First-principles data

crystal	symmetry	theory	result	experiment
KLaTe2	R-3m	DFT (r2SCAN)	ion-clamped dielectric constant 5.57; frequency of the lowest Γ-point optical mode 86 cm^-1; max. Gamma-point phonon frequency (incl. LO/TO splitting) 161 cm^-1; average polar-mode frequency ⟨ω⟩ 108 cm^-1	-
Li5I2Br3	Cmc21	DFT (r2SCAN)	ion-clamped dielectric constant 2.85	-
K3TaSe2S2	Fmm2	DFT (r2SCAN)	ion-clamped dielectric constant 3.83	-
VO2F	Cc	DFT (r2SCAN)	ion-clamped dielectric constant 4.37	-
CaSnP2Se6	P21	DFT (r2SCAN)	ion-clamped dielectric constant 7.78; frequency of the lowest Γ-point optical mode 36 cm^-1; max. Gamma-point phonon frequency (incl. LO/TO splitting) 478 cm^-1	-
AgSbS2	Cmc2_1	DFT (r2SCAN)	ion-clamped dielectric constant 10.40	-
Cs10Zr5AsF27	Cm	DFT (r2SCAN)	ion-clamped dielectric constant 2.70; frequency of the lowest-lying optical mode 23 cm^-1; max. Gamma-point phonon frequency (incl. LO/TO splitting) 567 cm^-1; maximum principal-axis Born charge Z* for Zr 11.26 e; highest principal index of refraction 1.81	-
CdHfF6	Fm-3m	DFT (r2SCAN)	ion-clamped dielectric constant 2.01; frequency of the lowest Γ-point optical mode -43 cm^-1; max. Gamma-point phonon frequency (incl. LO/TO splitting) 667 cm^-1	-
LiBe2F5	Ccc2	DFT (r2SCAN)	ion-clamped dielectric constant 1.71	-
Pb2Si3O8	I-43m	DFT (r2SCAN)	ion-clamped dielectric constant 3.26; frequency of the lowest Γ-point optical mode 48 cm^-1; max. Gamma-point phonon frequency (incl. LO/TO splitting) 1183 cm^-1	-
CsBiF6	R-3	DFT (r2SCAN)	ion-clamped dielectric constant 2.22; frequency of the lowest Γ-point optical mode 65 cm^-1; max. Gamma-point phonon frequency (incl. LO/TO splitting) 578 cm^-1	-
In2TiO5	Imm2	DFT (r2SCAN)	ion-clamped dielectric constant 4.14; frequency of the lowest-lying optical mode 105 cm^-1; max. Gamma-point phonon frequency (incl. LO/TO splitting) 846 cm^-1; summed width of the hyperbolic frequency windows 524 cm^-1	-
TlInSn2S4	C2/m	DFT (r2SCAN)	ion-clamped dielectric constant 10.21	-
BaF2	P-62m	DFT (r2SCAN)	ion-clamped dielectric constant 2.47; frequency of the lowest Γ-point optical mode 47 cm^-1; max. Gamma-point phonon frequency (incl. LO/TO splitting) 366 cm^-1; average polar-mode frequency ⟨ω⟩ 128 cm^-1	BaF2 (Fm-3m): electronic permittivity = 2.12 (295 K, infrared reflectivity)
LiSbTe2	R-3m	DFT (r2SCAN)	ion-clamped dielectric constant 17.24	-
Ca3Bi2	P-3m1	DFT (r2SCAN)	ion-clamped dielectric constant 8.83; frequency of the lowest Γ-point optical mode 58 cm^-1; max. Gamma-point phonon frequency (incl. LO/TO splitting) 194 cm^-1; average polar-mode frequency ⟨ω⟩ 119 cm^-1	-
RbTlAl2Te4	I422	DFT (r2SCAN)	ion-clamped dielectric constant 7.39	-
Cs2AgBiBr6	Fm-3m	DFT (r2SCAN)	ion-clamped dielectric constant 4.60	-
Rb2MoSe4	Pnma	DFT (r2SCAN)	ion-clamped dielectric constant 5.25	-
Li3Sr2Cl7	C2/m	DFT-PBEsol	ion-clamped dielectric constant 3.17; frequency of the lowest Γ-point optical mode 48 cm^-1; max. Gamma-point phonon frequency (incl. LO/TO splitting) 417 cm^-1; average polar-mode frequency ⟨ω⟩ 73 cm^-1	-
rock-salt NaCl	-	DFT (r2SCAN)	ion-clamped dielectric constant 2.41; frequency of the lowest-lying optical mode 171 cm^-1; max. Gamma-point phonon frequency (incl. LO/TO splitting) 260 cm^-1; frequency of Na vibrating in phase with its periodic images 160 cm^-1	electronic permittivity = 2.25 (NaCl structure, square of refractive index)
BSeS	Aea2	DFT (r2SCAN)	ion-clamped dielectric constant 8.04; frequency of the lowest Γ-point optical mode 71 cm^-1; max. Gamma-point phonon frequency (incl. LO/TO splitting) 683 cm^-1; average polar-mode frequency ⟨ω⟩ 235 cm^-1	-
Na2BiCuCl6	R3	DFT (r2SCAN)	ion-clamped dielectric constant 3.41	-
Li2GeO3	Cmc21	DFT (r2SCAN)	ion-clamped dielectric constant 2.86; frequency of the lowest Γ-point optical mode 155 cm^-1; max. Gamma-point phonon frequency (incl. LO/TO splitting) 903 cm^-1; average polar-mode frequency ⟨ω⟩ 407 cm^-1	-
V2O5	P4/n	DFT (r2SCAN)	ion-clamped dielectric constant 5.37; frequency of the lowest-lying optical mode 96 cm^-1; max. Gamma-point phonon frequency (incl. LO/TO splitting) 1069 cm^-1; highest principal index of refraction 2.48; maximum principal-axis Born charge Z* for V 8.08 e	V2O5 (Pmmn): electronic permittivity = 4
Y2O2(CO3)	Cmcm	hybrid DFT (HSE06)	ion-clamped dielectric constant 3.31; frequency of the lowest Γ-point optical mode 58 cm^-1; max. Gamma-point phonon frequency (incl. LO/TO splitting) 1623 cm^-1	-
KNa2GaO3	Pnma	DFT (r2SCAN)	ion-clamped dielectric constant 2.82; frequency of the lowest Γ-point optical mode 47 cm^-1; max. Gamma-point phonon frequency (incl. LO/TO splitting) 761 cm^-1; frequency of the softest polar mode 53 cm^-1; birefringence Δn at zero frequency 1.85	-
NaN3	P4/mbm	DFT (r2SCAN)	ion-clamped dielectric constant 2.52; frequency of the lowest-lying optical mode -85 cm^-1; max. Gamma-point phonon frequency (incl. LO/TO splitting) 2218 cm^-1	NaN3 (R-3m): electronic permittivity = 2.2
Ag3Ir(CN)6	Im-3m	DFT (r2SCAN)	ion-clamped dielectric constant 2.05; frequency of the lowest Γ-point optical mode 32 cm^-1; max. Gamma-point phonon frequency (incl. LO/TO splitting) 2290 cm^-1	-
Na3SCl	R3c	DFT (r2SCAN)	ion-clamped dielectric constant 2.74	-
orthorhombic LaGaO3	Pnma	hybrid DFT (HSE06)	ion-clamped dielectric constant 4.35; frequency of the lowest-lying optical mode 78 cm^-1; phonon ω_max 709 cm^-1	-
Ba3O2(O2)	Imm2	DFT (r2SCAN)	ion-clamped dielectric constant 3.67; frequency of the lowest Γ-point optical mode 48 cm^-1; max. Gamma-point phonon frequency (incl. LO/TO splitting) 946 cm^-1; average polar-mode frequency ⟨ω⟩ 109 cm^-1	-